Simulation summary

## scheelite-type MoSrO4
PBEsol results
softest optical mode frequency at q = 0 (negative if unstable): 90.49 cm⁻¹
direction-averaged optical dielectric constant: 3.746
zero-frequency electronic refractive index (directional average): 1.935
optical anisotropy Δn (ne − no): 0.008
experimental value: refractive index 1.91 (at 589 nm)

## IrRbF6 (R-3m)
LDA results
average volume per atom: 14.5 Å³ per atom

## Al6As5Sb (C222), at 1 GPa
r2SCAN results
softest optical mode frequency at q = 0 (negative if unstable): 84.56 cm⁻¹
isotropic average of the lattice thermal conductivity tensor at room temperature: 52.09 W/mK
average lattice thermal conductivity of the isotopically pure crystal at room temperature: 52.71 W/mK

## Rb3Cs3H3Br2Cl (Cm)
PBEsol results
ΔEf: -1.04 eV/atom

## MoVIr2 (P4/mmm)
r2SCAN results
average volume per atom: 14.2 Å³ per atom

## Mg4PAsI2 (P2/m)
PET-MAD-S 1.6+D3(BJ) (machine-learned potential) results
ΘD (elastic): 301.2 K

## ZnAu2SiSe2S2 (C2), on the lattice of Ag2ZnSiSe2S2
r2SCAN results
remark: doubtful: this method may have relaxed the cell to another structure than the given one
calculated E_gap: 1.44 eV

## Pt2Co2Y4BC (I4/mmm)
r2SCAN results
average volume per atom: 18.0 Å³ per atom

## Zn4PbSe2Te3 (R3m)
HSE06 results
remark: without LO-TO splitting
highest-frequency Γ mode without LO–TO splitting: 216 cm⁻¹

## InSb-IV (Cmcm), +1.2% uniaxial strain along [100]
r2SCAN results
remark: without LO-TO splitting
highest-frequency Γ mode without LO–TO splitting: 162 cm⁻¹
experimental value: unstrained InSb (F-43m): highest zone-centre phonon 179.5 cm⁻¹ (300 K, THz-TDS and far-FTIR reflectivity)

## Ba3STe2 (P-3m1)
optB88-vdW results
effective mass of electrons: 0.36 m₀

## LaAs2 (P21/m)
PBEsol results
softest optical mode frequency at q = 0 (negative if unstable): -62.03 cm⁻¹

## ZnCd5S4Te2 (P1)
HSE06 results
softest optical mode frequency at q = 0 (negative if unstable): 39.54 cm⁻¹

## Al2Ni2CoMo (I4/mmm)
PBEsol results
calculated E_gap: 0.00 eV

## ScYLi2S4 (P2/m)
EV93 results
direction-averaged optical dielectric constant: 5.832
zero-frequency electronic refractive index (directional average): 2.415

## Sn3SeS5 (R3), -0.75% uniaxial strain along [11-20]
DSH results
calculated E_gap: 2.38 eV

## ZnLa2O2 (I4/mmm)
r2SCAN results
remark: doubtful
phonon-limited basal-plane resistivity at room temperature: 52.33 μΩ cm
electron mean free path at room temperature: 4.079 nm

## Cu3RhTi4 (P4mm)
rMS-RPBEl results
ΔEf: -0.27 eV/atom

## Cd2Hg3Zn3Se8 (P3m1)
PBEsol results
remark: doubtful
c-axis phonon thermal conductivity κph at room temperature: 0.649 W/mK

## GaV2C (R-3m)
MS-PBEl results
calculated E_gap: 0.00 eV

## SnHfGe2O8 (Pmmm)
PBEsol results
calculated E_gap: 1.31 eV

## GaNaTe2 (I-42d)
PBEsol results
largest normal-mode wavenumber at the simulation cell's Brillouin-zone center: 212.9 cm⁻¹

## BeO (P4_2/mnm), +3% uniaxial strain along [100]
Tersoff (force field) results
average volume per atom: 8.1 Å³ per atom
experimental value: unstrained BeO (P42/mnm): volume 6.97 Å³/atom (diffraction)

## PtAg (P4/nmm), on the lattice of RuPt
HSE12 results
softest optical mode frequency at q = 0 (negative if unstable): 108.0 cm⁻¹

## In2Mg6Sr (P4/mmm)
PET-OMat-S (machine-learned potential) results
GH: 14.54 GPa
VRH Young's modulus: 38.08 GPa
c11: 46.90 GPa
c12: 22.01 GPa
c13: 29.87 GPa
c33: 43.41 GPa

## WP (I4_1md)
PET-OMAD-S (machine-learned potential) results
E − E(Pnma): 12.08 meV per atom

## 3R-WS2 (R3m), +6.75% shear strain between [11-20] and [0001]
GFN1-xTB (tight binding) results
remark: doubtful: it relaxed to a cell whose proportions differ from the given one's by over 8%
E_strain: 3.490 meV per atom
shear component of the stress tensor: 0.980 GPa

## rock-salt MgSe, +5.4% shear strain between [110] and [001]
PET-OMAD-S (machine-learned potential) results
softest optical mode frequency at q = 0 (negative if unstable): 187.5 cm⁻¹
isotropic average of the lattice thermal conductivity tensor at room temperature: 9.246 W/mK
average lattice thermal conductivity of the isotopically pure crystal at room temperature: 9.481 W/mK

## PbSrBa (F-43m)
LDA results
ΔEf: -0.55 eV/atom

## Al2BeSiN4 (I-42m)
LMBJ results
remark: doubtful
harmonic mean of the directional hole effective masses: 0.797 m₀

## ordered Ta0.5Nb0.5C (Pmmn)
PET-OMAD-S (machine-learned potential) results
remark: without LO-TO splitting
highest-frequency Γ mode without LO–TO splitting: 646 cm⁻¹

## AtF3 (Cmcm)
PET-MAD-S 1.6+D3(BJ) (machine-learned potential) results
remark: doubtful: it relaxed to a cell whose proportions differ from the given one's by over 8%; without LO-TO splitting
highest-frequency Γ mode without LO–TO splitting: 534 cm⁻¹